Computed values

Within sX-LDA, Sc2SnGeSb2Te8 (Pm) is found to have a calculated band gap of 0.55 eV.
Within DFT-LDA, a two-dimensional crystal of Si2Te2I (#2) (2 layers) is found to have a calculated band gap of 1.30 eV.
A (1 0 0) slab of Al2AgTi (#119) (3.9 Å film) was studied in HSE06 hybrid DFT, where its calculated band gap equals 0.00 eV.
Within HSE12, CuRh4Sc3 (#166) is found to have a calculated band gap of 0.00 eV.
LiCuIn4AsPS4 (Pmn21) was studied in r²SCAN-L, where its calculated band gap equals 0.26 eV.
Within N12-SX, a (1 1 0) slab of RaO (#225) (16.0 Å film) is found to have a calculated band gap of 1.92 eV.
As measured, GaAgTe2 (I-42d) has a band gap of 1.15 eV. GaAgTe2 (#115) was studied in r2SCAN meta-GGA (remark: doubtful: the gap is so narrow that the bands may be crossed or inverted), where its calculated band gap equals 0.05 eV.
When RbSb (P212121) is measured, the band gap is 0.88 eV. RbSb (#19) was studied in HSE06 hybrid DFT, where its calculated band gap equals 1.09 eV.
Ir3Ni7 (C2/m) was studied in HSE06 hybrid DFT, where its calculated band gap equals 0.00 eV.
Within DFT (PBEsol), a (1 0 0) slab of Al6P5Sb (#5) (17.7 Å film) is found to have a calculated band gap of 0.71 eV.
A (1 0 0) slab of Al2GaPAs2 (#71) (7.2 Å film) was studied in vdW-DF3-opt2, where its calculated band gap equals 0.00 eV.
Within HSE06 hybrid DFT, the (110) surface of Nb2CN (Cmc21) (8.2 Å film) is found to have a calculated band gap of 0.00 eV.